Computed values

HSE03 run on ilmenite-type magnesium titanate, external pressure of 5 GPa finished: calculated band gap = 4.99 eV [expt.: MgTiO3 (R-3) at ambient pressure: band gap = 3.7 eV (298 K)]
DFT-PBEsol run on SnGe3S2Se2, sheet (remark: doubtful) finished: valence band maximum below the vacuum level = 4.83 eV
DFT-PBE run on Pt6NiB3 [Cm] finished: magnetic moment per atom = 0.00 μ_B/atom
HSE06@PBE run on Sn2Ge2Se5S3, sheet, -2.4% biaxial strain in its plane (remark: doubtful) finished: valence band maximum below the vacuum level = 6.14 eV
DFT-r2SCAN run on BaLaFe2O6 [Fm-3m], -3% uniaxial strain along [111] finished: near-Fermi-level density of states (DOS, window half-width ≈ 0.2 eV) = 0.243 states/eV per atom, spin polarization near EF = -18.28 %, maximum atom-resolved spin moment = 3.429 μ_B
DFT-PBE run on Pb5S4Se [C2/m], +3% biaxial strain in the (001) plane finished: cell volume per atom = 28.6 Å^3/atom
DFT-PBEsol run on M'-yttrium tantalate, uniaxially strained by -1% along [001] finished: d_max from Y to its first coordination shell = 2.505 Å, ⟨ε⊥⟩ = 0.323 %
DFT-PBEsol run on BaSiO3 [Amm2] finished: calculated band gap = 3.03 eV
DFT-PBEsol run on RbCuTiN2 [P-4m2] finished: hole effective mass (harmonic mean over directions) = 1.379 mₑ
DFT-PBEsol run on cubic double perovskite Ba2BiTaO6, uniaxial strain ∥ [111]: +3%, transverse dimensions constant finished: hole effective mass (harmonic mean over directions) = 0.369 mₑ, energy difference ΔE with respect to the unstrained lattice = 6.960 meV/atom, uniaxial stress (tension positive) = 4.336 GPa
DFT-PBEsol run on MnNiB2P2 [Pm, monoclinic], (010)-plane biaxial strain: +1.2% finished: cell volume per atom = 10.7 Å^3/atom
PW91 run on tetragonal tungsten trioxide [P4/nmm, tetragonal], uniaxial strain ∥ [001]: +2.25%, transverse dimensions constant finished: energy difference ΔE with respect to the unstrained lattice = 2.829 meV/atom, uniaxial stress (tension positive) = 2.420 GPa
DFT-PBE run on rock-salt zirconium nitride [Fm-3m, cubic] finished: cell volume per atom = 12.1 Å^3/atom [expt.: volume = 11.99 Å³/atom (diffraction)]
DFT-r2SCAN run on FeCo2Pt [Fm-3m] finished: magnetic moment per atom = 1.83 μ_B/atom
DFT-HSE06 run on copper indium oxide [P6_3/mmc, hexagonal] finished: calculated band gap = 1.92 eV
MACE-MPA-0 (machine-learned potential) run on aluminum monosulfide, ultrathin sheet, in the unit cell of GaS finished: lowest zone-center optical phonon frequency (negative if imaginary) = 76.60 cm⁻¹
HSEsol run on Ti2N2O [Cmc21], on the lattice of Ge2N2O finished: calculated smallest direct gap = 3.122 eV
DFT-PBEsol run on Ga5AlAs6 [Cm, monoclinic] (remark: without LO-TO splitting) finished: maximum zone-center phonon frequency (no LO-TO splitting) = 359 cm⁻¹
DFT-PBEsol run on rock-salt indium nitride, (001)-plane biaxial strain: -2.25% finished: energy difference ΔE with respect to the unstrained lattice = 13.90 meV/atom, average in-plane normal stress (+ tensile, − compressive) = -8.062 GPa
DFT-PBE run on Tl2BiSbTe4 [C2/m, monoclinic], uniaxially strained by +0.75% along [100] finished: d_max from Sb to its first coordination shell = 3.115 Å, ⟨ε⊥⟩ = -0.204 %
MACE-MPA-0 (machine-learned potential) run on Cs2InCuO2 [C2/m, monoclinic], in the unit cell of Cs2AgCuO2 finished: GH = 6.37 GPa, VRH Young's modulus = 17.41 GPa, VRH Poisson's ratio = 0.366, polycrystalline longitudinal elastic wave velocity vl = 2.574 km s⁻¹, transverse elastic wave velocity in the polycrystal = 1.183 km s⁻¹, Debye temperature (elastic) = 129.2 K
DFT-PBEsol run on Fe2CoNi [P4/mmm, tetragonal] finished: magnetic moment per atom = 1.93 μ_B/atom
DFT-PBE run on SnCuO2, ultrathin sheet (remark: doubtful) finished: E_vac − EF = 5.08 eV
PET-OMat-S (machine-learned potential) run on Hf2ZrCN2 [C2/m, monoclinic], atomic ordering with Immm symmetry finished: cell volume per atom = 12.1 Å^3/atom